Simulation summary

Ag2HgSiSeS3 (space group Pmn2_1, no. 31) by r2SCAN+rVV10 => shear modulus G 14 GPa, E-modulus 39 GPa
Hf5Si4 (space group P4_12_12, no. 92), H in an interstitial position (H_i) by DFT-r2SCAN => interstitial hydrogen binding energy 0.38 eV, volume occupied by a single inserted H atom 1.0 Å3, change in total magnetic moment of the cell on adding one H atom 0.00 Bohr magnetons
LaAl4 (space group I4/mmm, no. 139), (112) face by r2SCAN+rVV10 => surface energy γ 0.91 J/m^2
Zr24P8H (space group P2, no. 3), (201) face by r2SCAN+rVV10 => surface energy γ 2.10 J/m^2
NaYIrO4 (space group Pnma, no. 62), (130) face, slab: large by RPBE => adsorption energy of atomic oxygen at the GGA-RPBE level 0.689 eV, ΔE_OOH* (RPBE) 2.41 eV, ΔE_O* − ΔE_OOH* from RPBE -1.72 eV
zinc-blende ZnS (space group F-43m, no. 216), (110) face by band alignment in G0W0 (on r2SCAN's bands) => G0W0 ionization potential 7.34 eV, G0W0 electron affinity of the most stable surface 3.64 eV [measured: ionisation energy = 7.5 eV ((110) face, photoemission), electron affinity = 3.8 eV ((110) face, photoemission ionisation energy minus band gap)]
ZrTa11Si24 (space group C2, no. 5) by DFT-r2SCAN => shear modulus G 150 GPa, E-modulus 357 GPa
LuInO3 (space group Ibca), (111) surface by r2SCAN+rVV10 => ionisation energy I at the semilocal level 6.43 eV, semilocal EA 3.95 eV